Computed values

intermetallic ErZn5 [P6/mmm, #191]
functional: PBE
average volume per atom: 17.5 Å³ per atom
expt.: volume = 17.54 Å³/atom (diffraction)

HfTaGe2 [P4/mmm]
functional: TPSS
average volume per atom: 18.5 Å³ per atom

WAsBr, nanosheet, +1% biaxial strain in its plane
functional: HSE06@PBE
calculated smallest valence-to-conduction band gap at the same k-point: 1.426 eV

intermetallic Ni7Al2Sn2 [P-6m2, #187]
functional: PET-OMat-S (machine-learned potential)
remark: without LO-TO splitting
top zone-centre optical mode: 312 cm⁻¹

8H-ZnS [P63mc], started as P63mc (form 1)
functional: Stillinger-Weber (force field)
average volume per atom: 19.7 Å³ per atom
expt.: volume = 19.71 Å³/atom (8-layer polytype, diffraction)

NaAuF4 [I4/mcm], -1% biaxial strain in the (110) plane
functional: PBE0@PBE
calculated smallest valence-to-conduction band gap at the same k-point: 4.866 eV

intermetallic VPtNi [Pmmm, #47], +3% biaxial strain in the (001) plane
functional: PBEsol
DOS near E_F (about ±0.2 eV): 0.893 states/eV per atom
energy difference ΔE with respect to the unstrained lattice: 32.33 meV atom⁻¹
half-trace of the in-plane stress tensor (compression negative): 12.89 GPa

intermetallic Pd3In4 [I4/mmm, #139]
functional: LDA
crystal density: 10.43 g/cm3
average nearest-neighbour interatomic distance: 2.795 angstrom
cell length a: 3.274 angstrom
c: 23.13 angstrom
mean distance d_avg of the 12 nearest atoms from the Pd site: 2.940 angstrom

intermetallic Re3Fe3Ni2 [Amm2, #38]
functional: MACE-MPA-0 (machine-learned potential)
remark: without LO-TO splitting
top zone-centre optical mode: 231 cm⁻¹

intermetallic RuPtCuAl3 [Pmmm, #47]
functional: PET-OMAD-S (machine-learned potential)
average volume per atom: 15.9 Å³ per atom

sodium gold iodide Na3AuI4 [R-3m, #166]
functional: r2SCAN+D3(BJ)-ATM
average volume per atom: 31.4 Å³ per atom

rubidium gold selenide Rb5AuSe3 [P-62m, #189], on the lattice of Rb5AgSe3
functional: PBE
average nearest-neighbour interatomic distance: 3.087 angstrom
mean distance d_avg of the 3 nearest atoms from the Au site: 2.644 angstrom

ordered Ba0.5Sr0.5ZrO3 [Pmm2, #25]
functional: PBEsol
Debye characteristic temperature from elastic data: 513.1 K

ordered In0.5Ga0.5P0.75As0.25 [R3m, #160], +1.5% uniaxial strain along [0001]
functional: PBEsol
remark: doubtful: the gap is so narrow that the bands may be crossed or inverted
calculated smallest valence-to-conduction band gap at the same k-point: 0.083 eV

GaAl2B3N6 [Amm2, #38]
functional: PET-OMAD-S+D3(BJ) (machine-learned potential)
formation energy from the elements: -0.33 eV per atom

ordered Si0.5Ge0.5 [P63/mmc, #194], -2.4% uniaxial strain along [11-20]
functional: PBEsol
remark: without LO-TO splitting
top zone-centre optical mode: 475 cm⁻¹
expt.: Si0.5Ge0.5 (diamond-type random alloy, Fd-3m): highest zone-centre phonon = 490 cm⁻¹ (film, 300 K, Raman scattering)

indium copper oxide InCu7O4 [C2/m, #12], +1% uniaxial strain along [001], other dimensions held
functional: PBE
calculated smallest valence-to-conduction band gap at the same k-point: 0.656 eV

indium silver oxide InAgO [P-42m, #111]
functional: PBE
formation energy from the elements: -0.24 eV per atom

magnesium zinc oxide MgZn5O6 [P3m1, #156], +1.5% biaxial strain in the (10-10) plane
functional: rigid-ion Morse (force field)
energy difference ΔE with respect to the unstrained lattice: 2.489 meV atom⁻¹
half-trace of the in-plane stress tensor (compression negative): 2.302 GPa

hafnium tantalum aluminum carbide HfTaAl3C4 [P-6m2, #187], -0.8% uniaxial strain along [1-100]
functional: SevenNet-l3i5 (machine-learned potential)
average volume per atom: 11.5 Å³ per atom

ordered AuGaS1.5Te0.5, nanosheet
functional: HSE06
remark: doubtful: this k-mesh is coarse for a metal
work function φ: 5.88 eV

GeTiO4 [F-43m], -3% biaxial strain in the (001) plane
functional: PET-OMat-S (machine-learned potential)
energy difference ΔE with respect to the unstrained lattice: 9.141 meV atom⁻¹
half-trace of the in-plane stress tensor (compression negative): -2.101 GPa

intermetallic MgLa2Ni2 [P4/mbm, #127], -1% biaxial strain in the (001) plane
functional: PBEsol
half-trace of the in-plane stress tensor (compression negative): -0.720 GPa

AlB3N4 [P3m1, #156], -1% biaxial strain in the (11-20) plane
functional: PBE
average volume per atom: 7.0 Å³ per atom